Computed values

- GaCu₂Ag (F4̄3m): PBEsol mean atomic volume 13.6 Å³ per atom
- WTeMo₂O₁₂ (P4), ε_biax = -0.75% in the (100) plane: r2SCAN (remark: doubtful) direction-averaged hole mass mh (harmonic mean) 1.806 m₀
- HfSSe, 2D sheet, uniaxial Δa/a0 = +0.8%, with a the shortest lattice vector: LDA unit-cell parameter a 3.648 Å, b-axis length 6.245 Å, average nearest-neighbor distance 2.545 Å, z_max − z_min of the atomic positions 3.178 Å, minimum first-shell coordination distance d_min of Se 2.630 Å, longest center-to-vertex distance in the Se coordination polyhedron 2.651 Å
- Sb₂SSeTe (R3m): PBE+D3(BJ) Hill-averaged shear modulus GH 25.71 GPa, Hill-averaged Young's modulus 63.83 GPa, single-crystal elastic constant C11 94.58 GPa, single-crystal elastic constant C12 24.17 GPa, single-crystal elastic constant C13 25.58 GPa, single-crystal elastic constant C33 48.02 GPa
- BiSbSeTe₂ (R3m), ε_biax = -0.75% in the (0001) plane: PET-OMAD-S+D3(BJ) (machine-learned potential) E_strained − E_unstrained 0.575 meV per atom, average in-plane stress (tensile positive) -0.421 GPa
- stishovite (SiO2) (P42/mnm): BKS (force field) energy relative to the P6322 phase -134.0 meV per atom
- W2S3Se, sheet, +1% uniaxial strain along a shortest lattice vector: PBEsol (remark: doubtful) electron affinity 3.57 eV
- SiC (silicon carbide) (P3m1): LDA N(E) within ~0.4 eV of EF 0.117 states/eV per atom
- VNbO4 (Cmmm), +2% uniaxial strain along [010]: PBE unit-cell parameter a 6.630 Å, b-axis length 6.865 Å, unit cell dimension c 2.981 Å, ρ_calc 5.088 g/cm3, average nearest-neighbor distance 1.999 Å, minimum first-shell coordination distance d_min of V 1.981 Å
- CuZrP (P6̄2m): SevenNet-l3i5 (machine-learned potential) formation enthalpy -0.85 eV atom⁻¹
- Ti (titanium) (Im3̄m): revPBE mean atomic volume 17.7 Å³ per atom; vs measured: volume 17.68 Å³/atom (298 K, diffraction)
- SnScSbS₄, 2D sheet: LDA (remark: doubtful) electron affinity 4.27 eV
- VTiNb₂O₈ (Cm), +1.5% axial strain along [001] at fixed cross-section: CHGNet 0.3.0 (machine-learned potential) E_strained − E_unstrained 1.556 meV per atom, uniaxial normal stress (compression negative) 2.376 GPa
- KSn4P3O12 (R3c): PBE direction-averaged hole mass mh (harmonic mean) 2.219 m₀
- HfPtS4 (P2/m): PBE+D3(BJ) (remark: without LO-TO splitting) ω_max(Γ) 347 cm-1
- In₂SeS (P6̄m2): PBE+D3(BJ) mean atomic volume 27.8 Å³ per atom